Calculated properties

With DFT (r2SCAN), we obtain for Ca2Sn3O8 (space group C2/m) a static permittivity of 9. With hybrid DFT (HSE06), we obtain for InSrGeH (space group P3m1, no. 156) a calculated smallest direct gap of 1.127 eV. With DFT (PBEsol), we obtain for Al₃Rh₂Pd (space group P-3m1, no. 164) a density of states within about 0.4 eV of the Fermi level of 0.490 states/eV per atom and a highest zone-centre vibration of the computed cell of 312.1 cm⁻¹. With DFT (r2SCAN), we obtain for Nb₂Ta (space group Cmcm, no. 63) a density of 11.26 g/cm³, a mean distance to the nearest neighbour of 2.840 Å, a lattice constant a of 3.308 Å, a lattice constant b of 13.96 Å, a lattice constant c of 4.685 Å and a mean distance from the Ta site to its 14 nearest neighbours of 3.051 Å. With PET-OMat-S (machine-learned potential), we obtain for Sn₂FeMnLa (space group I-4m2, no. 119) (remark: not the ground state) a volume of 22 Å³/atom. Calculations on Al₃P₂As (space group P3m1, no. 156) with DFT (r2SCAN) yield a mean electron mass of 0.32 m_e. Calculations on ZnSnCaSb₂ (space group Cmc2₁, no. 36) with hybrid DFT (HSE06) yield a volume of 28 Å³/atom. Calculations on SnC (space group P4₂/mnm, no. 136) (+1% uniaxial strain along [001], other dimensions held) with DFT (r2SCAN) yield an energy relative to the unstrained cell of 1.488 meV/atom and a uniaxial stress, positive in tension of 2.803 GPa. With DFT (PBEsol), we obtain for TaV₂ZrN₄ (space group P2/m, no. 10) a volume of 10 Å³/atom. Calculations on Sn₂Sc₂La₂N (space group I4/mmm, no. 139) with DFT (PBEsol) yield an elastic constant C33 of 145.2 GPa, an elastic constant C44 of 27.84 GPa, a Poisson's ratio (Hill average) of 0.256, a longitudinal speed of sound in a polycrystal of 4.716 km/s, a transverse speed of sound in a polycrystal of 2.700 km/s and an elastic Debye temperature of 310.8 K. With optB88-vdW, we obtain for ordered Cd₀.₅Hg₀.₅S (space group I-42d, no. 122) a volume of 27 Å³/atom. With DFT (LDA), we obtain for InAu₂Ba (space group R-3m, no. 166) a density of states within about 0.2 eV of the Fermi level of 0.527 states/eV per atom and a mean Fermi velocity of 6.508 10⁵ m/s. With BLYP, we obtain for δ-SnAu (+1% uniaxial strain along [0001]) a lowest optical phonon at the zone centre (negative if imaginary) of 35.47 cm⁻¹. With PET-OMAD-S (machine-learned potential), we obtain for Al₃Pd₂Nb (space group P4/mmm, no. 123) an energy of formation of -0.7 eV/atom. Calculations on V₂TiCN₂ (space group I4mm, no. 107) with TM yield an energy of formation of -1.2 eV/atom. With DFT (LDA), we obtain for SrCaHf2N4 (space group P4mm) a volume of 15 Å³/atom. Calculations on half-Heusler PdTiGe with DFT (r2SCAN) yield an energy of formation of -0.7 eV/atom. Calculations on W₃TaSe₇Te (space group P3m1, no. 156) with r²SCAN+D3(BJ) yield a density of states within about 0.4 eV of the Fermi level of 0.232 states/eV per atom. Calculations on ordered Hf₁.₅Zr₀.₅Al (space group P-3m1, no. 164) with DFT (r2SCAN) yield a resistivity times mean free path, ρλ (along c) of 10.25 10⁻¹⁶ Ω m². With rVV10, we obtain for Pd4Se7S (space group P3m1) a calculated band gap of 0.0 eV. Calculations on MgZnK2F6 (space group Fm-3m) with vdW-DF3-opt1 yield an energy of formation of -3.1 eV/atom. With DSH, we obtain for LiC₂N₃ (space group Cmcm, no. 63) a calculated band gap of 7.3 eV. Calculations on Ca₂Sr₆N₄Se (space group R3m, no. 160) (-0.8% biaxial strain in the (0001) plane) with r²SCAN+D4 yield a volume of 26 Å³/atom. With r²SCAN+D3(BJ), we obtain for defect chalcopyrite Ga₂MgSe₄ a calculated smallest direct gap of 2.496 eV. In the lab, Ga2MgSe4 (I-4) shows a band gap of 2.96 eV (defect chalcopyrite-like, tetragonal, powder, 300 K, UV-Vis-NIR diffuse reflectance). With HSE03+SOC, we obtain for AlAgAu₂ (space group Cmmm, no. 65) a density of states within about 0.2 eV of the Fermi level of 0.236 states/eV per atom and a mean Fermi velocity of 11.54 10⁵ m/s. With HISS, we obtain for Nb₂Mg₃O₈ (space group C2/m, no. 12) (-4.5% uniaxial strain along [001]) a calculated smallest direct gap of 6.978 eV, an energy relative to the unstrained cell of 11.75 meV/atom and a uniaxial stress, positive in tension of -7.019 GPa. With DFT (r2SCAN), we obtain for Al₂GaAs₃ (space group C222, no. 21) a lowest optical phonon at the zone centre (negative if imaginary) of 85.66 cm⁻¹, a mean lattice thermal conductivity at 300 K of 38.06 W/(m K) and a mean lattice thermal conductivity at 300 K with a single isotope of each element of 38.59 W/(m K). With DFT (r2SCAN), we obtain for NiFe₅ (space group P4/mmm, no. 123) (-1.5% uniaxial strain along [001]) (remark: not the ground state) a net moment of 2.4 μB/atom. Calculations on Cs2IrClBr5 (space group I4mm) with AM05 yield a density of states within about 0.2 eV of the Fermi level of 0.802 states/eV per atom, a spin polarisation near the Fermi level of -66.94 % and a largest spin moment on one atom of 0.615 μB. Calculations on Ga4PAs2Sb (space group I-4) (-3% uniaxial strain along [110], other dimensions held) with hybrid DFT (HSE06) yield a lowest optical phonon at the zone centre (negative if imaginary) of 76.41 cm⁻¹. With MACE-MPA-0+D3(BJ) (machine-learned potential), we obtain for SiP (space group P-3m1, no. 164) an energy relative to the R-3m structure of 1.90 meV/atom. Calculations on AuRbS₂ (space group P4/mbm, no. 127) with PET-MAD-S 1.6+D3(BJ) (machine-learned potential) (remark: without LO-TO splitting) yield a top optical phonon of 338 cm-1.